PBE+D3 run on trigonal ordered GaTe₀.₂₅Se₀.₅S₀.₂₅ in P3m1, trigonal finished: formation energy = -0.53 eV/atom
GGA-PBE run on rock-salt ZnO in Fm-3m, -3% biaxial strain in the (110) plane (remark: without LO-TO splitting) finished: highest zone-center phonon frequency = 311 cm-1; vs expt.: ZnO (P63mc): highest zone-centre phonon = 552 cm⁻¹ (the silent B1 mode, at 10 K, by inelastic neutron scattering, on a single crystal)
SCAN run on orthorhombic Ta₂ZnSn in Pmmm, orthorhombic, +1.6% equibiaxial strain in (001) finished: density of states within about 0.2 eV of the Fermi level = 0.511 states/eV per atom
GGA-PBEsol run on monoclinic Hf₅NbC₆ in C2/m, monoclinic (remark: doubtful: it includes the strain energy of another functional's geometry) finished: formation energy = -1.02 eV/atom
rigid-ion Morse (force field) run on rhombohedral scandium orthoaluminate in R3̄c, rhombohedral finished: volume = 9.8 Å³/atom; vs expt.: ScAlO3 (Pnma): volume = 9.30 Å³/atom (283 K, diffraction)
PBE+D3 run on rhombohedral Ga₂PBi in R3m, rhombohedral, under uniaxial strain of -1% in the [0001] direction finished: density of states within about 0.2 eV of the Fermi level = 0.155 states/eV per atom, mean Fermi velocity = 4.232 10⁵ m/s
GGA-PBEsol run on w-BN in P63mc finished: hole mass (harmonic mean over directions) = 0.690 m_e
GGA-PBE run on hexagonal Pb₆SiO₈ in P6₃mc, hexagonal finished: mean electron effective mass = 0.38 m_e
RPBE run on VS2, sheet finished: ionization energy = 5.80 eV
r²SCAN run on monoclinic ordered CdAl₁.₅Ga₀.₅S₄ in C2, monoclinic, +3% equibiaxial strain in (010) finished: volume = 23.2 Å³/atom
MACE-MPA-0 (machine-learned potential) run on cubic ordered GeZr₀.₅Ti₀.₅O₃ in Fm3̄m, cubic finished: formation energy = -2.10 eV/atom
GGA-PBE run on hexagonal LuFe₆Ge₃Si₃ in P6̄m2, hexagonal finished: density of states within about 0.4 eV of the Fermi level = 0.813 states/eV per atom, spin polarisation near the Fermi level = -45.58 %, largest spin moment on one atom = 1.209 μB
PET-MAD-S 1.6 (machine-learned potential) run on orthorhombic Sc₂AlN₃ in Immm, orthorhombic finished: shear modulus (Hill average) = 168.6 GPa, Young's modulus (Hill average) = 399.6 GPa
PBE+D3(BJ) run on zinc-blende BeSe in F-43m finished: calculated smallest direct gap = 4.503 eV; vs expt.: smallest direct gap = 5.5 eV (zincblende, direct gap at zone centre)
WC run on FeNiB in Ima2, +1.2% biaxial strain in the (001) plane finished: density of states within about 0.2 eV of the Fermi level = 0.772 states/eV per atom, spin polarisation near the Fermi level = -32.99 %, largest spin moment on one atom = 1.818 μB
PET-OMat-S+D3(BJ) (machine-learned potential) run on tetragonal Ga₂S₂Te in I4₁md, tetragonal, at 4 GPa finished: lowest optical phonon at the zone centre (negative if imaginary) = 42.76 cm⁻¹
GGA-PBE run on ErNi2Sn in P63/mmc finished: volume = 17.3 Å³/atom
GW (G₀W₀@PBE) run on Sc5InN6 in P4/mmm finished: calculated band gap = 1.08 eV
GGA-PBE run on monoclinic ordered Al₀.₂₅In₀.₇₅P₀.₂₅As₀.₇₅ in Pm, monoclinic, at 3 GPa finished: lattice constant a = 5.893 Å, lattice constant b = 4.180 Å, lattice constant c = 8.354 Å, density = 5.061 g/cm³, mean distance to the nearest neighbour = 2.496 Å, shortest distance from P to its first shell of neighbours = 2.362 Å
MACE-MPA-0 (machine-learned potential) run on trigonal Mg₃SbBi in P3m1, trigonal, (0001)-plane biaxial strain: +1.6%, cell clamped out of plane finished: energy relative to the unstrained cell = 3.744 meV/atom, mean in-plane stress, positive in tension = 1.302 GPa
PET-OMAD-S (machine-learned potential) run on cubic elemental tin in Pm3̄m, cubic finished: shear modulus (Hill average) = 15.55 GPa, Young's modulus (Hill average) = 42.24 GPa, elastic constant C11 = 120.5 GPa, elastic constant C12 = 14.09 GPa, elastic constant C44 = 4.51 GPa, Poisson's ratio (Hill average) = 0.358; vs expt.: Sn (I41/amd): shear modulus = 18.4 GPa (cast), Young's modulus = 53.94 GPa (polycrystal, 298 K), Poisson's ratio = 0.36
PET-OMAD-S (machine-learned potential) run on 4H-carborundum in P6₃mc, hexagonal, +0.5% equibiaxial strain in (0001) finished: energy relative to the unstrained cell = 0.919 meV/atom, mean in-plane stress, positive in tension = 2.819 GPa
GGA-PBE run on trigonal ordered Ga₀.₅Al₀.₅P in P3m1, trigonal, under uniaxial strain of +0.75% in the [112̄0] direction finished: static dielectric constant = 11.6
GGA-PBEsol run on tetragonal Sr₂HfRuO₆ in I4/m, tetragonal finished: density of states within about 0.4 eV of the Fermi level = 0.301 states/eV per atom, spin polarisation near the Fermi level = -67.28 %, largest spin moment on one atom = 1.079 μB